Calculated properties

With GGA-PBEsol, we obtain for pyrochlore lanthanum stannate (-1.5% (001) biaxial strain) a CBM effective mass of 0.36 m_0.
Calculations on Mg5ZnO6 in C2/m with GGA-PBE yield a cell volume per atom of 9.7 Å³/atom.
Calculations on BiSbSe3 in Pnma ([010] axis strained uniaxially by -1%) with PBE+D3(BJ) yield a largest Sb–ligand distance in the first coordination shell of 3.046 Å and an average strain perpendicular to the loading direction of 0.298 %.
With r2SCAN+rVV10, we obtain for Li2GeWO6 in P4/m a calculated bandgap energy of 2.28 eV.
Calculations on PtFe6Ge in P4/mmm with SevenNet-l3i5 (machine-learned potential) (remark: doubtful: it relaxed to a cell whose proportions differ from the given one's by over 8%) yield a compression modulus of 134 GPa.
With MACE-MPA-0 (machine-learned potential), we obtain for SrBaHfSnO6 in P4/mmm (remark: without LO-TO splitting) a highest Γ-point phonon frequency of 733 cm^-1.
Calculations on sodium ferrate(V) (Na3FeO4) in Pmn21 with MACE-MPA-0 (machine-learned potential) yield a cell volume per atom of 13.3 Å³/atom.
Experimentally, Rh (Fm-3m) has a volume of 13.75 Å³/atom (diffraction). With PET-OMAD-S (machine-learned potential), we obtain for rhodium metal (Rh) in Fm-3m a cell volume per atom of 13.5 Å³/atom.
Calculations on TiBi2ZnO6 in P4mm with SevenNet-0 (machine-learned potential) yield an enthalpy of formation of -1.82 eV per atom.
With MACE-MPA-0+D3(BJ) (machine-learned potential), we obtain for CdI2-type hafnium disulphide (-0.5% (0001) biaxial strain) an energy relative to the unstrained structure of 0.618 meV/atom and an average in-plane normal stress (+ tensile, − compressive) of -0.932 GPa.
With optB88-vdW, we obtain for AgSb2GaSe5 in P3m1 a cell volume per atom of 25.2 Å³/atom.
When CaF2 (Fm-3m) is measured, a = 5.462 Å (X-ray powder diffraction standard) and the density is 3.18 g/cm³ (CaF2 type). Calculations on calcium fluoride (CaF2) in Fm-3m with GGA-PBEsol yield an a of 5.427 Å, a crystal density of 3.245 g/cc, an average nearest-neighbor distance of 2.350 Å, a shortest Ca nearest-neighbour distance of 2.350 Å and a largest Ca–ligand distance in the first coordination shell of 2.350 Å.
In the lab, SnO2 (P42/mnm) shows a band gap of 3.6 eV (n-type). With GGA-PBE, we obtain for rutile stannic oxide a calculated bandgap energy of 0.98 eV.
In the lab, unstrained SiC (2H, P63mc) shows a band gap of 3.2 eV. With HSE06@PBE, we obtain for 2H-silicon carbide in P63mc ([0001] axis strained uniaxially by -1%) a calculated bandgap energy of 3.26 eV.
With LAK, we obtain for AlInCdO4 in R3m (-0.75% (0001) biaxial strain) a harmonic mean of the directional hole effective masses of 2.915 m_0, an energy relative to the unstrained structure of 1.243 meV/atom and an average in-plane normal stress (+ tensile, − compressive) of -1.854 GPa.
With PBE+D2, we obtain for Cd2Si2P3I3 in Cm (under an applied pressure of 4 GPa) a DOS within ~0.2 eV of E_F of 0.348 states/eV per atom.
As measured, AsI3 (R-3) at ambient pressure has a band gap of 2.08 eV (293 K, indirect, optical absorption). With GW (G0W0@PBE), we obtain for arsenic(III) iodide (AsI3) in R-3 (under an applied pressure of 4 GPa) a calculated bandgap energy of 2.44 eV.
With PBE+D3(BJ), we obtain for TiAsCl in P3m1 (+2% (0001) biaxial strain) (remark: without LO-TO splitting) a highest Γ-point phonon frequency of 315 cm^-1.
Calculations on PbGeMo2Te6 in R3 with LDA yield a magnetic moment per atom of 0.39 μ_B/atom.
With HSE06@PBE, we obtain for gamma-germanium(IV) nitride (+1% (111) biaxial strain) a calculated direct gap E_g,dir of 3.294 eV.
With PET-MAD-S 1.6 (machine-learned potential), we obtain for ZnCs4Cl6 in Im-3m a polycrystalline shear modulus in the Voigt-Reuss-Hill approximation of 9.84 GPa, an aggregate Young's modulus Y (VRH) of 23.65 GPa, an elastic constant C11 of 22.51 GPa, an elastic constant C12 of 8.52 GPa and an elastic constant C44 of 12.37 GPa.
With revPBE, we obtain for GaCuSeTe in I212121 (biaxially strained by +3% in the (001) plane, cell otherwise fixed) an energy relative to the unstrained structure of 14.42 meV/atom and an average in-plane normal stress (+ tensile, − compressive) of 2.763 GPa.
Calculations on CaNa2H2Cl2 in P4/mmm with LDA yield a CBM effective mass of 0.54 m_0.
As measured, HfTiO4 (Pbcn) has a density of 7.21 g/cm³. Calculations on HfTiO4 in I-4m2 with GGA-PBE yield an a of 3.907 Å, a lattice constant c of 10.17 Å, a crystal density of 6.213 g/cc and an average nearest-neighbor distance of 1.995 Å.